OFR2 run on Mg3LiHg2 [P4/mmm] finished: mean atomic volume = 20 Å3/atom
r2SCAN meta-GGA run on ordered Mg₀.₂₅Hg₀.₇₅S [C2/m] finished: mean atomic volume = 22 Å3/atom
GAM run on NiCrF₆ [R-3], -2% (0001) biaxial strain finished: mean atomic volume = 12 Å3/atom
SevenNet-l3i5 (machine-learned potential) run on Dy₂O₂Se [P-3m1] finished: mean atomic volume = 18 Å3/atom
OFR2 run on AuPdP₂ [P-3m1], at p = 2 GPa finished: mean atomic volume = 17 Å3/atom
HSE06 hybrid DFT run on RbScTe2 [P63/mmc] finished: mean atomic volume = 34 Å3/atom
DFT (PBEsol) run on SnCd₂S₃ [P-3m1] finished: mean atomic volume = 21 Å3/atom
PET-OMat-S (machine-learned potential) run on Ni₃Co₃PdMn [Amm2] finished: mean atomic volume = 12 Å3/atom
r2SCAN meta-GGA run on Nb [Fd-3m] finished: mean atomic volume = 19 Å3/atom [measured: Nb (Im-3m): volume = 18.56 Å³/atom (diffraction)]
DFT (PBEsol) run on ordered CsHgBrI₁.₅Cl₀.₅ [Pm], -0.8% [001] uniaxial strain finished: mean atomic volume = 43 Å3/atom
HSE06 hybrid DFT run on AlLaF₆ [Fm-3m], -2% [110] uniaxial strain finished: mean atomic volume = 18 Å3/atom
HSE06 hybrid DFT run on Zr4HfAlN6 [C2/m], -0.5% biaxial strain in the (001) plane finished: mean atomic volume = 13 Å3/atom